Ni2KSe2 [I4/mmm] by PBEsol → volume 19.2 Å³ per atom; vs experimental value: volume = 20.49 Å³/atom (diffraction)
Ni8Ir2Fe [C2/m] by PET-OMat-S (machine-learned potential) → volume 11.6 Å³ per atom
Hg8Cd2Se3S5Te2 [C2] by PET-OMat-S (machine-learned potential) → volume 29.8 Å³ per atom
Cu3Pt3Ag2 [R-3m] by BEEF-vdW → volume 15.3 Å³ per atom
TiMn2Ag2Se6 [P-31m] by MACE-MPA-0 (machine-learned potential) → volume 21.4 Å³ per atom
Al4Ni2HfY [Amm2] by r²SCAN+rVV10 → volume 16.2 Å³ per atom
ordered SrTe1.5Se1.5 [Cm] by PET-OMat-S (machine-learned potential) → volume 29.6 Å³ per atom
Al4GaIn3N6P2 [Cm] by r2SCAN → volume 14.5 Å³ per atom
Zn4Cu4Rh4Zr3Hf [I222] by r2SCAN → volume 15.1 Å³ per atom
GaRu2V2 [Cmcm] by PET-MAD-S 1.6 (machine-learned potential) → volume 13.4 Å³ per atom
alpha-polonium by r2SCAN → volume 37.1 Å³ per atom; vs experimental value: volume = 37.43 Å³/atom (283 K, diffraction)
GaIn3As2Sb2 [C2/m] by PBEsol → volume 23.9 Å³ per atom
ZnCaPH [Cmc21] by PBEsol → volume 16.2 Å³ per atom
VMo3S2Se6 [Pm] by LDA → volume 18.7 Å³ per atom
NiCo3Pt [Cm] by r2SCAN → volume 11.9 Å³ per atom
GaAlCuAgSe4 [Pm] by B1WC → volume 22.6 Å³ per atom
AuRhSr4 [P4/mmm] by PET-OMat-S (machine-learned potential) → volume 35.3 Å³ per atom
ZnNiCoTi [I-4m2] by PBEsol → volume 11.9 Å³ per atom
AlY8 [I4/mmm] by r2SCAN → volume 30.9 Å³ per atom
SnInSb [R3m] by PBEsol → volume 28.7 Å³ per atom
Li2SiS3 [Imm2] by r2SCAN → volume 19.2 Å³ per atom
Ba2Ir2S3O [Pm] by PBEsol → volume 22.5 Å³ per atom
Co2MoTi3 [P4/mmm] by AM05 → volume 13.6 Å³ per atom
Al2In3NP4 [Cm] by r²SCAN+rVV10 → volume 20.9 Å³ per atom